Computed values

Q: What does rVV10 give for NbWSe4 (No. 187) (ε = -4.5% along [1-100], all other strain components zero)?
A: The density of states N(E) averaged over approximately E_F ± 0.2 eV is 0.502 states/eV per atom, the E_strained − E_unstrained is 22.69 meV/atom and the uniaxial stress σ (positive in tension) is -7.518 GPa.

Task: estimate the PBE+D3(BJ) result for NbS2 (P-3m1) (on the lattice of PtS2).
Answer: mean nearest-neighbor separation 2.467 Å and average of the 6 shortest interatomic distances from the Nb site 2.467 Å

Task: estimate the LDA result for PbGeO2 (No. 129) (remark: without LO-TO splitting).
Answer: highest Γ-point phonon frequency 525 cm^-1

Task: estimate the PBEsol result for a 2D form of molybdenum trioxide (MoO3).
Answer: VBM depth below vacuum 8.49 eV

Task: estimate the GW (G₀W₀@PBEsol) result for Zr2N2O (No. 139).
Answer: calculated direct band gap 2.976 eV

Q: What does r2SCAN give for GaAlNP (No. 26)?
A: The hole eff. mass (directional harmonic avg.) is 0.482 mₑ.

Task: estimate the PBEsol result for Cu3NbS2O2 (No. 35).
Answer: atomic volume 18.4 A^3/atom

Q: What does MACE-MPA-0 (machine-learned potential) give for TaMoC2 (No. 123)?
A: The elastic modulus C44 is 147.8 GPa, the ν_H is 0.292, the polycrystalline longitudinal sound velocity is 7.396 km s⁻¹, the v_t (polycrystal) is 4.006 km s⁻¹ and the Debye temperature derived from elastic moduli is 600.8 K.

Q: What does PBE give for In3Sb (No. 25) (-3.6% equibiaxial strain in (100), other strain components zero)?
A: The half-trace of the in-plane stress tensor (compression negative) is -3.655 GPa.

Task: estimate the r2SCAN result for Sr2NbSnO6 (I4/m) (remark: doubtful: it includes the strain energy of another functional's geometry).
Answer: E_form -2.75 eV atom⁻¹

Q: What does SevenNet-l3i5 (machine-learned potential) give for CoNiSi4 (No. 12)?
A: The atomic volume is 13.0 A^3/atom.

Q: What does LAK give for CaLu2CrO6 (R-3)?
A: The net magnetization is 0.20 μ_B/atom.

Q: What does r²SCAN+D3(BJ) give for tellurium-I ((0001) biaxial strain, ε = +3.6%) (remark: without LO-TO splitting)?
A: The highest Γ-point phonon frequency is 144 cm^-1.
In experiments on unstrained Te (P3221), the highest zone-centre phonon is 142 cm⁻¹ (Raman).

Q: What does PBE give for InAlN2 (No. 8)?
A: The softest optical mode frequency at q = 0 (negative if unstable) is 93.36 cm^-1.

Task: estimate the LDA result for BaMg2Bi2 (No. 164) (ε = +2.4% along [0001], all other strain components zero).
Answer: softest optical mode frequency at q = 0 (negative if unstable) 50.68 cm^-1

Task: estimate the PBE result for RuNiSnSi (Pmn21) (+1.6% biaxial strain in the (100) plane).
Answer: unit-cell edge length a 3.607 Å, length of lattice vector b 6.376 Å, lattice constant c 5.613 Å, density ρ 7.888 g/cc, mean nearest-neighbor separation 2.416 Å and distance from ruthenium to the closest atom in its first coordination shell 2.360 Å